Simulation summary

## Cs2PbSnBr6 (P4/mmm), P4/mmm order with 33% unlike pairs
DFT-r2SCAN results
total energy with respect to the Fm-3m-ordered phase: 0.383 meV per atom

## Mo3Nb (P2/m, #10)
DFT-PBEsol results
unit cell dimension a: 2.739 angstrom
cell parameter along the b axis: 4.472 angstrom
lattice parameter c: 5.240 angstrom
density: 10.00 g/cm^3
mean nearest-neighbour distance: 2.729 angstrom
∠(a, c) of the conventional cell: 100.0 degrees

## In2O3 (Pnma)
SevenNet-l3i5 (machine-learned potential) results
V/N: 12.7 A^3/atom
experiment: In2O3 (R-3c): volume 12.61 Å³/atom (diffraction)

## MgGeO2 (P4mm, #99)
DFT-PBE results
average electron effective mass: 0.73 mₑ